Computed values

When RuNi6Cu (space group P4/mmm, no. 123) is calculated with OFR2 (remark: doubtful: it includes the strain energy of another functional's geometry), the E_form is 0.1 eV/atom. We ran r2SCAN on SrTlO3 (space group Pm-3m, no. 221) and found that its E_form is -1.4 eV/atom. We ran r2SCAN+D4 on C7H6N4Se3 (space group P-1, no. 2) (remark: doubtful: it includes the strain energy of another functional's geometry) and found that its E_form is 0.1 eV/atom. When Cs3AlF6 (space group Fm-3m, no. 225) is calculated with WC, the E_form is -3.1 eV/atom. We ran PBEsol on FeAlGe (space group P4/nmm, no. 129) and found that its E_form is -0.3 eV/atom. We ran PBEsol on CsVSe2 (space group C2/c) (spins ferromagnetic) and found that its E_form is -0.9 eV/atom. When Nb2CoAl4 (space group Cm, no. 8) is calculated with HSE06, the E_form is -0.3 eV/atom. We ran SCAN on ordered Cs1.5Na1.5As (space group P3m1, no. 156) (remark: doubtful: it includes the strain energy of another functional's geometry) and found that its E_form is -0.4 eV/atom. When SnMo2Se8 (space group P-3m1, no. 164) is calculated with LDA (remark: doubtful: it includes the strain energy of another functional's geometry), the E_form is 0.1 eV/atom. We ran PBEsol on Mo4CuGeC2 (space group P-6m2, no. 187) and found that its E_form is 0.0 eV/atom. When ZrTaNbMoS8 (space group Cm, no. 8) is calculated with PET-MAD-S 1.6 (machine-learned potential) (remark: doubtful: it includes the strain energy of another functional's geometry), the E_form is -1.2 eV/atom. We ran PET-OMat-S (machine-learned potential) on Ti4AlN4 (space group I4/m, no. 87) and found that its E_form is -1.5 eV/atom. We ran MACE-MPA-0 (machine-learned potential) on Hf6Ga2B (space group P4/mmm) and found that its E_form is -0.3 eV/atom. We ran PBEsol on V5NiGe4 (space group Pm, no. 6) and found that its E_form is -0.1 eV/atom. We ran PBEsol on Zr8Pt4Zn3Hg (space group Immm) and found that its E_form is -0.6 eV/atom. When SbSc3Se6 (space group P2_1/m, no. 11) is calculated with PET-OMat-S+D3(BJ) (machine-learned potential), the E_form is -1.3 eV/atom. We ran MS-PBEl on Sc2O2Se (space group Immm, no. 71) and found that its E_form is -3.0 eV/atom. When NbCu (space group P4/nmm) is calculated with HSE06 (remark: doubtful: it includes the strain energy of another functional's geometry), the E_form is 0.2 eV/atom. When Hg5ZnSe5Te (space group Pmm2) is calculated with PET-OMAD-S (machine-learned potential), the E_form is -0.2 eV/atom. We ran r2SCAN on Al5P2AsSb2 (space group Cc, no. 9) and found that its E_form is -0.5 eV/atom. We ran r2SCAN+rVV10 on ordered TiSe0.75Te1.25 (space group Cm, no. 8) and found that its E_form is -0.9 eV/atom. When Pt2NiAgGa4 (space group Pm) is calculated with PBEsol, the E_form is -0.4 eV/atom. We ran r2SCAN on RhGe (space group Pnma, no. 62) and found that its E_form is -0.6 eV/atom. When it is measured, the formation enthalpy is -110 kJ/mol (by direct synthesis calorimetry). When NbVTi4Si2C8 (space group Pm, no. 6) is calculated with HSE06, the E_form is -0.1 eV/atom. When HfCr4In3 (space group P4/mmm) is calculated with PET-OMat-S (machine-learned potential), the E_form is 0.3 eV/atom. When HfCu4Zn (space group F-43m) is calculated with OFR2, the E_form is -0.2 eV/atom. When MnPd5 (space group Amm2, no. 38) is calculated with PET-OMat-S (machine-learned potential), the E_form is -0.1 eV/atom. We ran vdW-DF2 on Cu5Zn2Al (space group I4/mmm) and found that its E_form is -0.2 eV/atom. When Ba2SnTe3 (space group C2/c, no. 15) is calculated with r2SCAN, the E_form is -1.5 eV/atom. When LiMg3Hf4Co6 (space group Pm, no. 6) is calculated with PBEsol, the E_form is 0.0 eV/atom. We ran HSE06 on Ta6CoC3S6 (space group C2/m, no. 12) (remark: doubtful: it includes the strain energy of another functional's geometry) and found that its E_form is -1.0 eV/atom. When CaGaP2O8 (space group C2/m, no. 12) is calculated with MACE-MPA-0 (machine-learned potential), the E_form is -2.4 eV/atom.